Simulation summary

* BaMg2P2O8 (space group R-3): hybrid DFT (HSE06) lattice constant a 4.846 Å, lattice constant c 23.48 Å
* Sr2CaAl9 (space group R-3m, no. 166), yttrium incorporated on the strontium sublattice, 1/8 substitution: DFT (r2SCAN) lattice constant a 5.732 Å, lattice constant c 26.91 Å, mean distance from the doped site to its 16 nearest neighbours 3.381 Å, change in volume per atom -1.109 %
* Ti4CO5 (space group P-1, no. 2), hafnium incorporated on the titanium sublattice (next to 1 C and 5 O), 1/12 substitution: DFT (r2SCAN) (remark: doubtful: the cell may not be fully relaxed) lattice constant a 3.010 Å, lattice constant b 5.905 Å, lattice constant c 6.572 Å, mean distance from the doped site to its 6 nearest neighbours 2.115 Å, change in volume per atom 0.641 %
* Cd3Hg4STe6 (space group P1, no. 1), indium incorporated on the mercury sublattice (site 2 of 4), 1/8 substitution: DFT (r2SCAN) lattice constant a 4.586 Å, lattice constant b 7.981 Å, lattice constant c 13.71 Å, mean distance from the doped site to its 4 nearest neighbours 2.839 Å, change in volume per atom 1.259 %
* Sc2ZnAl2 (space group P4/mbm, no. 127), tin incorporated on the aluminum sublattice, 1/16 substitution: DFT (r2SCAN) lattice constant a 6.596 Å, lattice constant c 4.413 Å, mean distance from the doped site to its 9 nearest neighbours 2.884 Å, change in volume per atom 0.899 %
* Fe3GaSi2 (space group P6/mmm, no. 191), cobalt incorporated on the iron sublattice, 11.1% Co doping: DFT-PBEsol lattice constant a 4.892 Å, lattice constant c 3.755 Å, mean distance from the doped site to its 10 nearest neighbours 2.406 Å, change in volume per atom -0.441 %
* ordered WS0.5Te1.5 (space group P31m, no. 157): r²SCAN+rVV10 lattice constant a 5.955 Å, lattice constant c 27.66 Å
* Ba2BiTaO6 (space group R-3, no. 148), phosphorus incorporated on the oxygen sublattice, 1/24 substitution: DFT (r2SCAN) lattice constant a 6.066 Å, lattice constant c 15.20 Å, mean distance from the doped site to its nearest neighbour 2.518 Å, change in volume per atom 3.854 %
* ordered Hf0.375Zr0.625N (space group R-3m, no. 166), fluorine incorporated on the nitrogen sublattice (next to 3 Hf and 3 Zr), 1/16 substitution: DFT (r2SCAN) lattice constant a 6.474 Å, lattice constant c 15.88 Å, mean distance from the doped site to its 6 nearest neighbours 2.445 Å, change in volume per atom 1.024 %
* K4MnBr6 (space group R-3c, no. 167): DFT (r2SCAN) lattice constant a 12.65 Å, lattice constant c 15.61 Å [lab value: a = 12.68, c = 15.53 Å (K4CdCl6 type, X-ray powder diffraction)]
* Cd7S2Te5 (space group R3m), Hg substituting for Cd (site 6 of 7), 1 in 21: DFT (r2SCAN) lattice constant a 4.500 Å, lattice constant c 77.30 Å, mean distance from the doped site to its 4 nearest neighbours 2.753 Å, change in volume per atom 0.076 %
* 2H-tungsten diselenide (space group P6_3/mmc, no. 194), hafnium incorporated on the tungsten sublattice, 1/8 substitution: r²SCAN+rVV10 lattice constant a 3.346 Å, lattice constant c 13.01 Å, mean distance from the doped site to its 6 nearest neighbours 2.605 Å, change in volume per atom 1.654 %
* La3BiSe2 (space group P-3m1), Te substituting for Se, 1 in 8: DFT (r2SCAN) lattice constant a 4.489 Å, lattice constant c 10.88 Å, mean distance from the doped site to its 6 nearest neighbours 3.230 Å, change in volume per atom 1.649 %
* RbCuMnTe2 (space group Imm2, no. 44): DFT (r2SCAN) lattice constant a 4.342 Å, lattice constant b 4.342 Å, lattice constant c 15.34 Å
* ZrCrB (space group P4/nmm, no. 129): DFT (r2SCAN) lattice constant a 3.374 Å, lattice constant c 6.781 Å, density 6.629 g/cm³, mean distance to the nearest neighbour 2.352 Å, shortest distance between two atoms 2.256 Å
* Pd3CuSe6 (space group R3, no. 146), sulfur incorporated on the selenium sublattice (site 1 of 2), 1/24 substitution: DFT (r2SCAN) lattice constant a 6.413 Å, lattice constant c 16.74 Å, mean distance from the doped site to its 4 nearest neighbours 2.436 Å, change in volume per atom -0.586 %
* ordered Cd0.2Zn0.8O (space group I-4, no. 82), phosphorus incorporated on the oxygen sublattice (next to 1 Cd and 3 Zn), 1/15 substitution: hybrid DFT (HSE06) lattice constant a 7.476 Å, lattice constant c 4.705 Å, mean distance from the doped site to its 4 nearest neighbours 2.350 Å, change in volume per atom 3.606 %
* MnCo3Pt7Ni5 (space group Imm2, no. 44): DFT-PBEsol lattice constant a 3.755 Å, lattice constant b 3.757 Å, lattice constant c 28.89 Å
* BaSr2AlO4F (space group I4/mcm, no. 140), calcium incorporated on the strontium sublattice, 1/8 substitution: hybrid DFT (HSE06) lattice constant a 6.873 Å, lattice constant c 11.16 Å, mean distance from the doped site to its 8 nearest neighbours 2.553 Å, change in volume per atom -1.167 %
* roquesite (copper indium sulfide), strontium incorporated on the indium sublattice, 1/8 substitution: DFT (r2SCAN) lattice constant a 5.538 Å, lattice constant c 11.32 Å, mean distance from the doped site to its 4 nearest neighbours 2.778 Å, change in volume per atom 2.310 %
* Pb7S3Se3Te (space group Cm, no. 8), tin incorporated on the lead sublattice (site 2 of 7), 1/21 substitution: DFT (r2SCAN) lattice constant a 7.511 Å, lattice constant b 4.338 Å, lattice constant c 24.91 Å, mean distance from the doped site to its 6 nearest neighbours 2.992 Å, change in volume per atom -0.352 %
* Hf2PtS2Se4 (space group Cm): r²SCAN+D3(BJ) lattice constant a 13.80 Å, lattice constant b 3.677 Å, lattice constant c 8.618 Å, density 7.412 g/cm³, mean distance to the nearest neighbour 2.513 Å, β of the conventional cell 107.3 °
* BaYP2O8 (space group P-3m1), S substituting for P, 1 in 6: DFT (r2SCAN) lattice constant a 5.380 Å, lattice constant c 7.664 Å, mean distance from the doped site to its 4 nearest neighbours 1.477 Å, change in volume per atom -0.184 %
* Y3GaSi3 (space group Imm2, no. 44): DFT (r2SCAN) lattice constant a 3.888 Å, lattice constant b 4.242 Å, lattice constant c 17.81 Å
* Pb3Sn2HgSe6 (space group P-1, no. 2), antimony incorporated on the lead sublattice (site 2 of 2), 1/9 substitution: DFT-PBEsol lattice constant a 4.216 Å, lattice constant b 8.407 Å, lattice constant c 9.498 Å, mean distance from the doped site to its 6 nearest neighbours 2.907 Å, change in volume per atom -0.332 %
* Zr5CuSb3 (space group P6_3/mcm, no. 193): DFT (r2SCAN) lattice constant a 8.614 Å, lattice constant c 5.819 Å [lab value: a = 8.526, c = 5.786 Å (Hf5Sn3Cu type)]
* Ba2AgZn3 (space group Fmmm, no. 69), lithium incorporated on the silver sublattice, 1/4 substitution: DFT (r2SCAN) lattice constant a 9.017 Å, lattice constant b 9.407 Å, lattice constant c 16.30 Å, mean distance from the doped site to its 3 nearest neighbours 2.822 Å, change in volume per atom 0.948 %
* In4Al3P3As4 (space group Cm, no. 8): DFT (r2SCAN) lattice constant a 7.144 Å, lattice constant b 4.124 Å, lattice constant c 23.74 Å
* TiS (space group I41md), Zr substituting for Ti, 1 in 18: DFT (r2SCAN) lattice constant a 3.245 Å, lattice constant c 11.39 Å, mean distance from the doped site to its 6 nearest neighbours 2.545 Å, change in volume per atom 1.316 %
* Pt2PdCu3 (space group P4/mmm, no. 123): DFT (r2SCAN) lattice constant a 2.752 Å, lattice constant c 10.62 Å
* HfGe2 (hafnium digermanide) (space group Cmcm, no. 63): DFT-PBEsol lattice constant a 3.784 Å, lattice constant b 14.73 Å, lattice constant c 3.760 Å [lab value: a = 3.815, b = 15.004, c = 3.78 Å (diffraction, on the paper's own axes)]
* Zn2GeSiAs4 (space group I-42m, no. 121), gallium incorporated on the silicon sublattice, 1/4 substitution: DFT (r2SCAN) lattice constant a 5.563 Å, lattice constant c 11.41 Å, mean distance from the doped site to its 4 nearest neighbours 2.445 Å, change in volume per atom 0.469 %